Calculated properties

## trigonal DyOSi3 in P-3m1
Slack's formula on r2SCAN+rVV10's elastic constants results
lattice thermal conductivity at 300 K by Slack's formula: 10.7 W/(m K)

## LiInS2 in R-3m
MPB, on r2SCAN with the gap of HSE06 results
shortest wavelength at which a waveguide's dispersion is anomalous: 656 nm

## orthorhombic C2TiV in Pmmn
r²SCAN results
phonon-limited resistivity at 300 K: 37 μΩ cm

## trigonal N8Ti9 in P-31m
r²SCAN results
net magnetic moment: 0.0 μB/atom

## triclinic Li11Nb12O36 in P1
HSE results
theoretical least direct gap: 2.55 eV

## monoclinic Rb2SnTe4Zn in C2/c
r2SCAN+rVV10 results
net magnetic moment: 0.0 μB/atom

## trigonal Al2Ga3La3O14Sn in P321
r²SCAN results
shear modulus: 50 GPa
Young's modulus: 135 GPa

## orthorhombic P (phosphorus) in Cmcm, NSP calculation
HSEsol results
volume: 22 Å³/atom
expt.: P (Cmce): volume 19.03 Å³/atom (293 K, diffraction)

## rhombohedral Al2BaO7Sb2 in R32
r2SCAN+rVV10 results
formation energy: -2.6 eV/atom

## hexagonal Mo3NaTe3 in P6_3/m
r²SCAN results
bulk modulus: 35 GPa

## orthorhombic Sc2Zr in Cmcm, (100) face
r²SCAN results
work function: 3.1 eV

## orthorhombic GaGeN3Zn in C222_1
HISS results
theoretical band gap by HISS: 3.79 eV
theoretical excess of the least direct gap over the band gap by HISS: 0.00 eV
expt.: GaGeN3Zn (alloy, P63mc): band gap 3.03 eV (diffuse reflectance)

## cubic Co4Zn9 in I-43m
r²SCAN results
bulk modulus: 117 GPa

## hexagonal KNZn in P6_3/mmc
HSE results
theoretical least direct gap: 0.78 eV

## orthorhombic K2NaS3SbSe in Cmc2_1
r2SCAN+rVV10 results
density: 3.07 g/cm³
energy above competing phases: 1 meV/atom
cohesive energy: 3.24 eV/atom

## rhombohedral AsBiSb2 in R3m
r2SCAN+rVV10 results
plasma frequency along a: 1.75 eV
plasma frequency along b: 1.75 eV
plasma frequency along c: 1.64 eV
highest plasma frequency of any direction: 1.75 eV

## Li2Te in P4/nmm
r²SCAN results
bulk modulus: 26 GPa

## hexagonal Pd2Si (palladium silicide) in P-62m
GGA-PBEsol results
net magnetic moment: 0.0 μB/atom

## Hf2IrAl3 in R-3m, (12-32) surface
r²SCAN results
surface energy: 2.1 J/m2

## orthorhombic Au3Cs2 in Immm, (013) face
r2SCAN+rVV10 results
work function: 2.1 eV

## tetragonal AlAs (aluminum arsenide) in P4_2/mnm
DD-r2SCANH with spin-orbit coupling results
theoretical band gap: 2.3 eV
expt.: AlAs (F-43m): band gap 2.16 eV (approximate)

## orthorhombic Ag6GeO9Si2 in P2_12_12_1, temperature: 300
r²SCAN results
share of the heat-carrying phonons' scattering that is by four-phonon collisions at 300 K by the Boltzmann equation in r2SCAN: 9.9 %
free path beyond which half of the heat is carried at 300 K by the Boltzmann equation in r2SCAN: 15.2 nm

## VMoO5 in P4/n
r²SCAN results
density: 4.07 g/cm³
energy above competing phases: 41 meV/atom
cohesive energy: 5.78 eV/atom

## PrTiN2 in Pnma
r²SCAN results
density: 6.75 g/cm³
states at Fermi level: 0.351 per eV per atom